First-principles data

According to r2SCAN meta-GGA, Au₃BiS₄ (No. 121) (remark: without LO-TO splitting) has an ω_max(Γ) of 267 cm^-1.

According to GGA-PBEsol, Ta₅Al (No. 65) (remark: without LO-TO splitting) has an ω_max(Γ) of 297 cm^-1.

According to DFT-LDA, SrMn₂Sn₂ (No. 139) has a magnetic moment of 0.0 μB per atom.

At the PET-OMat-S+D3(BJ) (machine-learned potential) level, ZrTeS4 (P2/m) (remark: without LO-TO splitting) shows an ω_max(Γ) of 313 cm^-1.

According to r2SCAN meta-GGA, CdMg₂S₃ (No. 9) has an ω_max(Γ) of the simulation cell of 348.8 cm^-1.

According to HSE06 hybrid DFT, Ca₂Pt₂Ga (No. 71) has a bulk modulus B_0 of 83 GPa.

At the r2SCAN meta-GGA level, GeSi₅ (No. 119) (-1.6% uniaxial deformation along [001]) shows an average Poisson strain of 0.436 %.

As measured, GaAs (P63mc) has a highest zone-centre phonon of 267 cm⁻¹ (nanostructure, Raman scattering at room temperature). According to DFT-LDA, wurtzite gallium monoarsenide (No. 186) (+4.5% [0001]/[112̄0] shear strain) (remark: without LO-TO splitting) has an ω_max(Γ) of 275 cm^-1.

According to HSE06 hybrid DFT, AgBiSCl₂ (No. 63) has a calculated band gap of 2.0 eV.

At the GGA-PBEsol level, Ag₂HgSnS₂Se₂ (No. 5) shows a polycrystalline shear modulus in the Voigt-Reuss-Hill approximation of 14.33 GPa, a VRH Young's modulus of 39.56 GPa, a VRH Poisson's ratio of 0.381, a speed of sound (longitudinal, polycrystalline) of 3.477 km/s, a polycrystalline transverse sound velocity of 1.525 km/s and a Debye temperature from elastic constants of 174.1 K.

According to vdW-DF2, CsRbNa₂S₂ (No. 99) has a cell volume per atom of 31 Å³/atom.

At the PBEsol+DMFT level, TaIrRhZn (No. 119) shows a largest lasting magnetic moment of any d shell in the paramagnetic regime of 0.005 μ_B, a largest instantaneous d-shell magnetic moment of 1.188 μ_B and a QP mass enhancement of 1.030.

At the SevenNet-l3i5 (machine-learned potential) level, Ba₂RuAlO₆ (No. 225) (remark: not the ground state) shows a bulk modulus B_0 of 159 GPa.

At the r²SCAN+SOC level, Hf₃Ru₆InGa₂ (No. 71) shows a cell volume per atom of 16 Å³/atom.

At the HSE06 hybrid DFT level, Ba₂SbBr (No. 166) shows a calculated band gap of 1.6 eV.

According to optB88-vdW, NbTaSi₂C₄ (No. 156) (-1.6% uniaxial deformation along [112̄0]) has an electronic density of states near the Fermi level (within about 0.2 eV) of 0.405 states/eV per atom, an energy relative to the unstrained structure of 3.366 meV per atom and a uniaxial stress (+ tensile, − compressive) of -5.337 GPa.

According to GGA-PBEsol, MgZn₄Se₅ (No. 160) has a calculated E_g (direct) of 1.346 eV.

At the r²SCAN+D3(BJ) level, magnesium dibromide (No. 186) (remark: without LO-TO splitting) shows an ω_max(Γ) of 341 cm^-1.

At the r2SCAN meta-GGA level, silicon(IV) oxide (No. 5) ((010) plane strained biaxially by -1.6%) shows an energy relative to the unstrained structure of 1.969 meV per atom and a direction-averaged in-plane stress σ_ip (positive for tension) of -1.316 GPa.

At the GGA-PBEsol level, Ti₃Ni₃InGa₂ (No. 38) shows a bulk modulus B_0 of 153 GPa.

At the HSE06 hybrid DFT level, TaZn₂ (No. 139) shows a calculated band gap of 0.0 eV.

According to r²SCAN+D4, BaSrAl₄O₈ (No. 162) has a total (electronic + ionic) dielectric constant of 10.

According to r²SCAN+D3(BJ), Ti2N2O (Cmc21) has an average electron effective mass of 0.92 mₑ.

At the HSE06 hybrid DFT level, ZrHfNbN₃ (No. 156) ((0001) plane strained biaxially by -0.75%) shows a calculated band gap of 0.0 eV.